First-principles data

As measured, ZrO2 (phase not stated) has a formation enthalpy of -1100.6 kJ/mol, or -3.8023 eV/atom (298 K). With r2SCAN, we obtain for anatase-type zirconia a formation energy of -3.70 eV/atom.

With r2SCAN, we obtain for LuScS3 (Pmmn) a formation energy of -2.24 eV/atom.

Calculations on Na2Li2Au (P4/nmm) with r2SCAN yield a formation energy of -0.20 eV/atom.

Calculations on Tl3CuO2 (C2/c) with BEEF-vdW yield a formation energy of -0.57 eV/atom.

With PBEsol, we obtain for Na2SnBi (P4/mmm) a formation energy of -0.24 eV/atom.

With r2SCAN, we obtain for ScFeGe (P-62m) a formation energy of -0.57 eV/atom.

With r2SCAN, we obtain for KYSi (P4/nmm) a formation energy of -0.36 eV/atom.

With r2SCAN, we obtain for bismuth orthoborate (BiBO3) (Cc) a formation energy of -1.98 eV/atom.

When VAl3 (I4/mmm) is measured, the formation enthalpy is -111 kJ/mol, or -0.288 eV per atom (at 298 K, by calorimetry). Calculations on D022 VAl3 (I4/mmm) with PBE yield a formation energy of -0.28 eV/atom.

With HSE06, we obtain for Li2CuBN2 (P42/mnm) a formation energy of -0.59 eV/atom.

With r²SCAN+rVV10, we obtain for Ra2AsCl (R-3m) a formation energy of -1.90 eV/atom.

Calculations on ordered Na0.625Li0.375NbO3 (Pm) with r2SCAN yield a formation energy of -2.73 eV/atom.